First-principles data

We ran MACE-MPA-0 (machine-learned potential) on Al7P4Sb3 (space group R3m) and found that its GH is 31.16 GPa, its Young's modulus E in the Hill approximation is 81.89 GPa, its C11 is 119.0 GPa, its C12 is 50.33 GPa, its C13 is 47.47 GPa and its C33 is 132.3 GPa. We ran SevenNet-l3i5 (machine-learned potential) on LuZrSbO6 (space group P312) and found that its GH is 69.81 GPa, its Young's modulus E in the Hill approximation is 180.7 GPa, its C11 is 284.7 GPa, its C12 is 135.2 GPa, its C13 is 100.2 GPa and its C33 is 157.2 GPa. We ran SevenNet-l3i5 (machine-learned potential) on Cs₂CaSnO₄ (space group P1̄, triclinic) (atomic ordering with P1̄ symmetry) and found that its GH is 36.07 GPa, its Young's modulus E in the Hill approximation is 92.35 GPa, its Γ-point frequency of the computational cell's topmost phonon branch is 494.2 cm^-1, its total-energy difference E − E(ordered P2/m) is -13.10 meV/atom, its Poisson's ratio (Voigt–Reuss–Hill average) is 0.280 and its polycrystalline longitudinal sound velocity is 4.584 km s⁻¹. We ran MACE-MPA-0 (machine-learned potential) on Ti₃S₅ (space group C2/c, monoclinic) and found that its GH is 49.94 GPa, its Young's modulus E in the Hill approximation is 122.3 GPa, its Poisson's ratio (Voigt–Reuss–Hill average) is 0.225, its polycrystalline longitudinal sound velocity is 6.367 km s⁻¹, its transverse acoustic velocity vT in polycrystalline form is 3.794 km s⁻¹ and its Debye characteristic temperature from elastic data is 475.5 K. When Pd₃Co₂In₂ (space group C2/m, monoclinic) is calculated with PET-OMat-S (machine-learned potential), the GH is 38.05 GPa, the Young's modulus E in the Hill approximation is 104.0 GPa, the Poisson's ratio (Voigt–Reuss–Hill average) is 0.366, the polycrystalline longitudinal sound velocity is 4.223 km s⁻¹, the transverse acoustic velocity vT in polycrystalline form is 1.940 km s⁻¹ and the Debye characteristic temperature from elastic data is 260.2 K. When Ti₂MoAl₃ (space group Cmmm, orthorhombic) is calculated with PET-OMat-S (machine-learned potential), the GH is 66.02 GPa, the Young's modulus E in the Hill approximation is 169.3 GPa, the Poisson's ratio (Voigt–Reuss–Hill average) is 0.282, the polycrystalline longitudinal sound velocity is 6.754 km s⁻¹, the transverse acoustic velocity vT in polycrystalline form is 3.719 km s⁻¹ and the Debye characteristic temperature from elastic data is 491.7 K. We ran MACE-MPA-0 (machine-learned potential) on Ni₆Cu₂SnPb₁₁ (space group Pm, monoclinic) and found that its GH is 22.50 GPa, its Young's modulus E in the Hill approximation is 59.95 GPa, its Poisson's ratio (Voigt–Reuss–Hill average) is 0.332, its polycrystalline longitudinal sound velocity is 2.900 km s⁻¹, its transverse acoustic velocity vT in polycrystalline form is 1.454 km s⁻¹ and its Debye characteristic temperature from elastic data is 172.1 K. We ran PBEsol on MgHg₂ZnTe₄ (space group R3m, rhombohedral) and found that its GH is 14.47 GPa, its Young's modulus E in the Hill approximation is 38.90 GPa, its C11 is 64.89 GPa, its C12 is 31.68 GPa, its C13 is 27.82 GPa and its C33 is 69.80 GPa. When CoInPd₄ (space group Pm, monoclinic) is calculated with MACE-MPA-0 (machine-learned potential), the GH is 44.50 GPa, the Young's modulus E in the Hill approximation is 120.4 GPa, the Poisson's ratio (Voigt–Reuss–Hill average) is 0.353, the polycrystalline longitudinal sound velocity is 4.305 km s⁻¹, the transverse acoustic velocity vT in polycrystalline form is 2.050 km s⁻¹ and the Debye characteristic temperature from elastic data is 274.4 K. We ran HSE06 on MnFe₂Si₃ (space group Cmmm, orthorhombic) (remark: doubtful) and found that its GH is 81.82 GPa, its Young's modulus E in the Hill approximation is 185.9 GPa, its Poisson's ratio (Voigt–Reuss–Hill average) is 0.136, its polycrystalline longitudinal sound velocity is 6.241 km s⁻¹, its transverse acoustic velocity vT in polycrystalline form is 4.051 km s⁻¹ and its Debye characteristic temperature from elastic data is 549.8 K. When TaNbCr₄Mo₂ (space group P4̄m2, tetragonal) is calculated with PET-OMat-S (machine-learned potential), the GH is 81.45 GPa, the Young's modulus E in the Hill approximation is 217.5 GPa, the C11 is 322.7 GPa, the C12 is 189.4 GPa, the C13 is 146.7 GPa and the C33 is 366.7 GPa. When InSbTe₂ (space group P4/mmm, tetragonal) is calculated with PBEsol (remark: doubtful: the k-mesh, or the interpolation on it, may be too coarse), the GH is 14.38 GPa, the Young's modulus E in the Hill approximation is 39.51 GPa, the C11 is 65.28 GPa, the C13 is 30.75 GPa and the C33 is 98.52 GPa. When MgPbSnTe₃ (space group P3m1, trigonal) is calculated with BEEF-vdW, the GH is 20.96 GPa, the Young's modulus E in the Hill approximation is 53.23 GPa, the C11 is 63.86 GPa, the C12 is 24.28 GPa and the C13 is 27.59 GPa. We ran PET-MAD-S 1.6 (machine-learned potential) on CsLiCdF6 (space group P-31c) and found that its GH is 10.29 GPa, its Young's modulus E in the Hill approximation is 27.00 GPa, its C11 is 38.83 GPa, its C12 is 19.42 GPa, its C13 is 15.34 GPa and its C33 is 37.97 GPa. When Mo4SiGe (space group Pmc21) is calculated with MACE-MPA-0 (machine-learned potential), the GH is 66.91 GPa, the Young's modulus E in the Hill approximation is 183.5 GPa, the Poisson's ratio (Voigt–Reuss–Hill average) is 0.372, the polycrystalline longitudinal sound velocity is 6.006 km s⁻¹, the transverse acoustic velocity vT in polycrystalline form is 2.715 km s⁻¹ and the Debye characteristic temperature from elastic data is 371.4 K. We ran SevenNet-l3i5 (machine-learned potential) on Ni₂AgSn (space group Ama2, orthorhombic) and found that its GH is 29.63 GPa, its Young's modulus E in the Hill approximation is 82.19 GPa, its Poisson's ratio (Voigt–Reuss–Hill average) is 0.387, its polycrystalline longitudinal sound velocity is 4.115 km s⁻¹, its transverse acoustic velocity vT in polycrystalline form is 1.767 km s⁻¹ and its Debye characteristic temperature from elastic data is 240.8 K. When In₂Al₃AsBi₄ (space group R3m, rhombohedral) is calculated with PBEsol, the GH is 19.74 GPa, the Young's modulus E in the Hill approximation is 51.37 GPa, the C11 is 72.47 GPa, the C12 is 30.98 GPa, the C13 is 25.51 GPa and the C33 is 78.56 GPa. When Sr₂FeCuP₂ (space group P6̄m2, hexagonal) is calculated with PET-OMat-S (machine-learned potential) (remark: not the ground state), the GH is 37.04 GPa, the Young's modulus E in the Hill approximation is 93.79 GPa, the C11 is 132.5 GPa, the C12 is 40.28 GPa, the C13 is 44.70 GPa and the C33 is 86.97 GPa. When PdCoNiSi6 (space group Imm2) is calculated with MACE-MPA-0 (machine-learned potential), the GH is 32.15 GPa, the Young's modulus E in the Hill approximation is 90.25 GPa, the Poisson's ratio (Voigt–Reuss–Hill average) is 0.404, the polycrystalline longitudinal sound velocity is 6.230 km s⁻¹, the transverse acoustic velocity vT in polycrystalline form is 2.505 km s⁻¹ and the Debye characteristic temperature from elastic data is 349.4 K. When MgHg₄Zn₂Te₇ (space group Imm2, orthorhombic) is calculated with MACE-MPA-0 (machine-learned potential), the GH is 15.09 GPa, the Young's modulus E in the Hill approximation is 39.83 GPa, the Poisson's ratio (Voigt–Reuss–Hill average) is 0.320, the polycrystalline longitudinal sound velocity is 2.997 km s⁻¹, the transverse acoustic velocity vT in polycrystalline form is 1.541 km s⁻¹ and the Debye characteristic temperature from elastic data is 157.8 K. We ran SevenNet-l3i5 (machine-learned potential) on Y₈Fe (space group P6̄2m, hexagonal) and found that its GH is 10.19 GPa, its Young's modulus E in the Hill approximation is 28.41 GPa, its C11 is 58.36 GPa, its C12 is 42.84 GPa, its C13 is 37.00 GPa and its C33 is 54.36 GPa. We ran SevenNet-0 (machine-learned potential) on Cd₆TiO₈ (space group Fm3̄m, cubic) and found that its GH is 36.88 GPa, its Young's modulus E in the Hill approximation is 100.8 GPa, its C11 is 167.4 GPa, its C12 is 104.2 GPa, its C44 is 40.87 GPa and its Poisson's ratio (Voigt–Reuss–Hill average) is 0.366. We ran PET-MAD-S 1.6 (machine-learned potential) on SrCu₆F₈ (space group R3̄, rhombohedral) and found that its GH is 15.55 GPa, its Young's modulus E in the Hill approximation is 43.74 GPa, its C11 is 92.15 GPa, its C12 is 65.21 GPa, its C13 is 67.90 GPa and its C33 is 119.6 GPa. When Ca₂MgSi₂O₇ (space group P4̄2₁m, tetragonal) is calculated with SevenNet-0 (machine-learned potential), the GH is 31.05 GPa, the Young's modulus E in the Hill approximation is 82.89 GPa, the C11 is 128.8 GPa, the C12 is 86.23 GPa, the C13 is 45.02 GPa and the C33 is 144.3 GPa. As measured, Ca2MgSi2O7 (P-421m) has a C11 of 175 GPa (295 K, piezoelectric resonance), a C13 of 66 GPa (295 K, piezoelectric resonance) and a C33 of 151 GPa (295 K, piezoelectric resonance). We ran r2SCAN on Mn₃Si (space group Pm3̄n, cubic) (remark: doubtful) and found that its GH is 65.24 GPa, its Young's modulus E in the Hill approximation is 182.5 GPa, its C11 is 390.6 GPa, its C12 is 254.8 GPa, its C44 is 63.51 GPa and its Poisson's ratio (Voigt–Reuss–Hill average) is 0.399. When Mg₃Pb₄S₇ (space group R3̄m, rhombohedral) is calculated with PET-MAD-S 1.6 (machine-learned potential), the GH is 35.21 GPa, the Young's modulus E in the Hill approximation is 89.21 GPa, the C11 is 98.29 GPa, the C12 is 39.70 GPa, the C13 is 45.76 GPa and the C33 is 118.3 GPa. We ran MACE-MPA-0+D3(BJ) (machine-learned potential) on Cu2ZnIn2Se5 (space group Cm) and found that its GH is 19.54 GPa, its Young's modulus E in the Hill approximation is 53.01 GPa, its Poisson's ratio (Voigt–Reuss–Hill average) is 0.356, its polycrystalline longitudinal sound velocity is 3.940 km s⁻¹, its transverse acoustic velocity vT in polycrystalline form is 1.861 km s⁻¹ and its Debye characteristic temperature from elastic data is 216.0 K. We ran MACE-MPA-0 (machine-learned potential) on SrSi₄O₉ (space group C2, monoclinic) and found that its GH is 80.66 GPa, its Young's modulus E in the Hill approximation is 204.3 GPa, its Poisson's ratio (Voigt–Reuss–Hill average) is 0.266, its polycrystalline longitudinal sound velocity is 8.372 km s⁻¹, its transverse acoustic velocity vT in polycrystalline form is 4.725 km s⁻¹ and its Debye characteristic temperature from elastic data is 697.5 K. When HfTi₂S₆ (space group P3̄1m, trigonal) is calculated with r²SCAN+D3(BJ), the GH is 30.24 GPa, the Young's modulus E in the Hill approximation is 73.38 GPa, the C11 is 157.5 GPa, the C12 is 31.68 GPa and the C13 is 9.63 GPa. When Au₂In₂Te₃S (space group C2, monoclinic) is calculated with PET-OMAD-S (machine-learned potential), the GH is 15.10 GPa, the Young's modulus E in the Hill approximation is 39.90 GPa, the Poisson's ratio (Voigt–Reuss–Hill average) is 0.321, the polycrystalline longitudinal sound velocity is 2.806 km s⁻¹, the transverse acoustic velocity vT in polycrystalline form is 1.440 km s⁻¹ and the Debye characteristic temperature from elastic data is 155.2 K. When FeCo₃Ni (space group P2₁/m, monoclinic) is calculated with EAM (force field), the GH is 58.02 GPa, the Young's modulus E in the Hill approximation is 155.8 GPa, the Poisson's ratio (Voigt–Reuss–Hill average) is 0.343, the polycrystalline longitudinal sound velocity is 5.293 km s⁻¹, the transverse acoustic velocity vT in polycrystalline form is 2.587 km s⁻¹ and the Debye characteristic temperature from elastic data is 387.2 K. When InCuSc2O4 (space group P-6m2) is calculated with MACE-MPA-0 (machine-learned potential), the GH is 53.02 GPa, the Young's modulus E in the Hill approximation is 140.3 GPa, the C11 is 219.6 GPa, the C12 is 73.70 GPa, the C13 is 66.73 GPa and the C33 is 359.3 GPa.